Calculated properties

DFT-PBEsol run on paraelectric TaLiO3 (remark: doubtful) finished: electron effective mass = 0.62 m_0
DFT-PBEsol run on trigonal ZnMgTe2 [P3m1, No. 156] finished: calculated energy gap = 1.3 eV
MACE-MPA-0 (machine-learned potential) run on hexagonal SnNi [P6_3/mmc, No. 194] finished: mean atomic volume = 18 Å^3/atom; vs experiment: volume 18.18 Å³/atom (diffraction)
DFT (LDA) run on Ta3Ti3BSi2 [P-62m], 1 + 1 superlattice (remark: doubtful) finished: average DOS within approximately ±0.4 eV of the Fermi level = 0.685 states/eV per atom
DFT-r2SCAN run on monoclinic Ga4PAsSb2 [Cm, No. 8] finished: average distance from Sb to its 4 nearest neighbors = 2.600 angstrom
PBE+D3(BJ) run on WS2, sheet, bilayer, parallel stacking, S over S finished: ionization potential = 5.5 eV
MACE-MPA-0 (machine-learned potential) run on rhombohedral NiCoSi2Ge2 [R3m, No. 160], 2/2 SL finished: mean atomic volume = 14 Å^3/atom
DFT-PBEsol run on trigonal Ga3PAsSb [P3m1, No. 156] finished: average DOS within approximately ±0.4 eV of the Fermi level = 0.051 states/eV per atom
DFT-r2SCAN run on Zn2PBr, sheet, two layers, turned 180°, Br over Zn finished: electron affinity = 3.8 eV
PET-MAD-S 1.6 (machine-learned potential) run on ScVAlAs [Pm] finished: heat of formation = -0.4 eV atom⁻¹
PBE+D3 run on SbBiSeTe2, sheet finished: heat of formation = -0.2 eV atom⁻¹
DFT-PBE run on monoclinic Cu2PtNiCo4 [P2/m, No. 10], 1/1 SL finished: net magnetic moment μ = 0.9 μB per atom